DFT results

- tetragonal Ga5RuU [#123]: r2SCAN density of states within about 0.4 eV of the Fermi energy 0.625 states/eV per atom, largest atomic spin magnetic moment 2.221 μB
- rhombohedral Cd2S3Se2Zn3 [#160], under uniaxial strain of +1.6% in the [0001] direction: PBEsol lattice parameter a 3.975 Å, lattice constant c 50.05 Å, crystal density 4.910 g/cm^3, mean NN distance 2.399 Å, shortest bond length from Zn to its first coordination sphere 2.321 Å, longest Zn–neighbour distance in the first coordination sphere 2.455 Å
- monoclinic Co4PdPt [#8]: HSE06 net magnetic moment μ 1.41 μB per atom
- tetragonal BrCa3Cl2Sb [#123]: PBEsol harmonic average of the effective mass of holes over crystal directions 0.335 m0, polycrystalline shear modulus in the Voigt-Reuss-Hill approximation 21.96 GPa, Hill-averaged Young's modulus 54.41 GPa, elastic tensor component C11 82.23 GPa, elastic tensor component C12 9.74 GPa
- Y3Co7Ni2 [R-3m]: SevenNet-0 (machine-learned potential) (remark: without LO-TO splitting) highest-frequency Γ mode without LO–TO splitting 262 1/cm
- In2Al4AsPSb4 [Cm], +2.25% shear strain between [001] and [010]: vdW-DF2 (remark: doubtful: the k-mesh, or the interpolation on it, may be too coarse) E_strain 0.893 meV/atom, shear stress 0.464 GPa
- tetragonal Mn4Ti5W [#123]: MACE-MPA-0 (machine-learned potential) lowest zone-center optical phonon frequency (negative if imaginary) 48.01 1/cm
- vacancy-ordered double perovskite Br6Cs2Te, under uniaxial strain of +1.5% in the [001] direction: PBEsol calculated VBM–CBM gap 1.90 eV; vs experiment: unstrained Br6Cs2Te (Fm-3m): optical gap 2.68 eV (powder, UV-visible absorption)
- trigonal In2P4Pb3Zn2 [#164], constrained to the Pb3Ag2Zn2P4 lattice: BLYP density of states within about 0.4 eV of the Fermi energy 0.238 states/eV per atom
- tetragonal RuZn2Zr3 [#139], I4/mmm ordering, 67% unlike pairs: r²SCAN+SOC (remark: doubtful: it includes the strain energy of another functional's geometry) E − E(P4/mmm ordering) 48.98 meV/atom
- rhombohedral GaSe8Ti3V [#160]: rMS-RPBEl density of states within about 0.4 eV of the Fermi energy 0.269 states/eV per atom, degree of spin polarisation around EF -38.65 %, largest atomic spin magnetic moment 1.925 μB
- trigonal Co3Cu5Pt4 [#156], uniaxial ε_[11-20] = +1.5%, ε⊥ = 0: PBEsol density of states within about 0.4 eV of the Fermi energy 0.766 states/eV per atom, degree of spin polarisation around EF -33.50 %, largest atomic spin magnetic moment 1.848 μB, E_strain 3.235 meV/atom, σ_uniaxial (tensile > 0) 5.244 GPa
- cubic Bi4Sn3 [#215], at p = 2 GPa: r2SCAN lattice parameter a 6.313 Å, crystal density 7.868 g/cm^3, mean NN distance 2.911 Å, mean distance between the bismuth site and the 3 closest atoms 2.911 Å
- monoclinic Cd4Mg2SSe4Te [#8], constrained to the Mg2Zn4Se4TeS lattice: PBEsol (remark: doubtful: a control may not isolate what it is meant to, or may not be quite as described) electron effective mass m* 0.13 m0
- body-centered cubic Nb: PBEsol volume per atom 17.5 Å³ per atom; vs experiment: volume 17.98 Å³/atom (diffraction)
- Zr2TiS4Se2 [P3m1], +1% uniaxial strain along [11-20]: HSE06+D3 calculated minimum direct band gap 0.749 eV, E_strain 0.797 meV/atom, σ_uniaxial (tensile > 0) 1.207 GPa
- cubic Cl6Rb2Re [#225], constrained to the K2ReCl6 lattice: LDA largest atomic spin magnetic moment 1.663 μB
- M-type LuTaO4 [C2/c], +2% biaxial strain in the (100) plane, other dimensions held: MGGAC calculated VBM–CBM gap 4.77 eV
- monoclinic C6H8Cl2N2Ni [#13]: LAK (remark: doubtful) harmonic average of the effective mass of holes over crystal directions 2.717 m0
- orthorhombic LiNa3Se4 [#38]: vdW-DF3-opt2 volume per atom 27.4 Å³ per atom
- rhombohedral Br2Cl4CsRb [#166]: r²SCAN+rVV10 calculated minimum direct band gap 2.720 eV
- tetragonal CoCuIn8Ni2 [#89], constrained to the Ni2AgCuIn8 lattice: optPBE-vdW calculated VBM–CBM gap 0.00 eV
- orthorhombic O5TiW [#26], under uniaxial strain of +1.5% in the [100] direction: vdW-DF2 (remark: doubtful) harmonic average of the effective mass of holes over crystal directions 4.535 m0
- tetragonal AlLiSe2 [#122]: r2SCAN volume per atom 23.1 Å³ per atom
- tetragonal Nb3Ta2 [#139]: mBEEF density of states within about 0.2 eV of the Fermi energy 1.430 states/eV per atom
- cubic Co3CrTe4 [#215]: PBEsol net magnetic moment μ 0.14 μB per atom
- Rb3TcH6 [Fm-3m]: PET-OMat-S (machine-learned potential) (remark: without LO-TO splitting) highest-frequency Γ mode without LO–TO splitting 1705 1/cm
- rhombohedral N4Zr5 [#166]: WC density of states within about 0.2 eV of the Fermi energy 0.501 states/eV per atom
- orthorhombic CO2 [#60], at p = 6 GPa: TASK calculated VBM–CBM gap 8.88 eV
- monoclinic C2Ge10SiSn3 [#8], under uniaxial strain of +3.6% in the [010] direction: PBEsol volume per atom 21.8 Å³ per atom
- orthorhombic Ni2Sc2Zn [#71], at p = 6 GPa: r2SCAN longest Ni–neighbour distance in the first coordination sphere 2.762 Å, relative change in volume ΔV/V0 -4.657 %
- tetragonal F2I2Rb2Zn [#139]: PBEsol elastic tensor component C33 21.13 GPa, elastic tensor component C44 2.84 GPa, Poisson's ratio (Voigt–Reuss–Hill average) 0.310